1. CoNi₃Al₄ (R3̄m): CHGNet 0.3.0 (machine-learned potential) volume per atom 11.9 A^3/atom
2. Ga₄N₃P (P3m1), -1.5% (101̄0) biaxial strain: DFT (PBE) volume per atom 13.5 A^3/atom
3. NaCl-type AlP: DFT (LDA) volume per atom 15.8 A^3/atom
4. stannite-type Cu₂CdSnSe₄, under 4 GPa pressure: DFT (r2SCAN) volume per atom 23.2 A^3/atom; vs experiment: Cu2CdSnSe4 (I-42m) at ambient pressure: volume 24.26 Å³/atom (diffraction)
5. ScInGa₂O₆ (R3): DFT (PBEsol) volume per atom 10.8 A^3/atom
6. MoRu (P4/mmm): DFT (PBE) volume per atom 14.8 A^3/atom
7. β-BiI: rVV10 volume per atom 41.2 A^3/atom; vs experiment: volume 39.78 Å³/atom (diffraction)
8. Pb₄Sn₃Te₇ (C2/m), +3% axial strain in the [100] direction: DFT (PBE) volume per atom 35.1 A^3/atom
9. FeIrP (Amm2): DFT (PBE) volume per atom 12.8 A^3/atom
10. A15 Ta₃Si: MACE-MPA-0 (machine-learned potential) volume per atom 16.2 A^3/atom
11. Ca₃ZrOsO₇ (I4mm): SevenNet-0 (machine-learned potential) volume per atom 14.0 A^3/atom
12. Ga₃AlPSb₃ (P3m1): SevenNet-l3i5 (machine-learned potential) volume per atom 27.3 A^3/atom